DFT results

| Compound | Symmetry | System | Method | Volume [Å³ per atom] | expt. |
|---|---|---|---|---|---|
| WB6O12 | R-3 | - | r2SCAN | 14.1 | - |
| In4Te3 | R-3m, rhombohedral | - | vdW-DF-cx | 29.8 | In4Te3 (Pnnm): volume 31.62 Å³/atom (diffraction) |
| Al4CO4 | Cmc21 | - | r2SCAN | 12.4 | volume 12.46 Å³/atom (diffraction) |
| Li4MgZn12Al12 | I-43m | - | r2SCAN | 15.3 | - |
| O3TiY | P-1, triclinic | - | r2SCAN+U | 13.0 | O3TiY (Pnma): volume 11.55 Å³/atom (293 K, diffraction) |
| hollandite TiO2 | I4/m | - | r2SCAN | 12.8 | TiO2 (P42/mnm): volume 10.39 Å³/atom (diffraction) |
| beta1-NiZn | P4/mmm | - | r2SCAN-L | 11.8 | volume 12.19 Å³/atom (diffraction) |
| CsZnInAs2 | I-4m2 | - | HSE06+D3 | 26.5 | - |
| CF6O | Cmm2, orthorhombic | - | HSE06+D3 | 16.8 | - |
| P | Cmcm | no spin | HSEsol | 21.6 | P (Cmce): volume 19.03 Å³/atom (293 K, diffraction) |
| Br2Na4Te | Cmmm, orthorhombic | - | r2SCAN | 35.7 | - |
| AuSbTe4 | P-3m1, trigonal | - | r2SCAN+D4 | 28.7 | - |
| LiGaTe2 | Pna21 | - | r2SCAN+rVV10 | 29.6 | - |
| Cu11GeS15Zn3 | Cm, monoclinic | - | r2SCAN | 17.9 | - |
| nevskite (BiSe) | - | - | rev-vdW-DF2 | 30.0 | BiSe (Fm-3m): volume 26.87 Å³/atom (diffraction) |
| Sr3LaNi4H12 | Im-3m | - | r2SCAN | 9.8 | - |
| chalcopyrite As2BeSi | - | - | r2SCAN | 18.9 | - |
| GeInSnTe3 | P3m1, trigonal | - | r2SCAN | 29.5 | - |
| HfN4TaTi2 | P4/mmm, tetragonal | - | r2SCAN | 10.4 | - |
| AgLiLu2Mg8S12 | P2/m, monoclinic | - | r2SCAN | 18.6 | - |
| Cr3O4 | I41/amd | - | r2SCAN+U | 10.4 | - |
| Ti3W2MoC6 | R-3m | - | r2SCAN | 10.1 | - |
| Cs2PtSn12 | Fm-3, cubic | - | r2SCAN | 46.3 | - |
| O2Sb | Fd-3m, cubic | - | r2SCAN+rVV10 | 17.3 | O2Sb (Pna21): volume 12.81 Å³/atom (diffraction) |
| ordered AuSbTe0.5Se0.5 | P-1, triclinic | - | r2SCAN+rVV10 | 26.0 | - |
| GeLi2P2 | I-42d, tetragonal | - | r2SCANh | 18.6 | - |
| hübnerite (MnO4W) | - | - | HSE06 | 11.6 | volume 11.50 Å³/atom (diffraction) |
| OSTi | P2_13, cubic | - | r2SCAN+rVV10 | 13.1 | - |
| AlHfMg3N8Ti3 | R-3m, rhombohedral | - | PBEsol | 9.7 | - |
| O2Sc2Te | C2/c, monoclinic | - | r2SCAN | 17.0 | - |
| Fe3Li2Na4O16P4 | P-1, triclinic | - | r2SCAN+U | 10.9 | - |
| zinc-blende BeSe | F-43m | - | r2SCAN | 17.2 | - |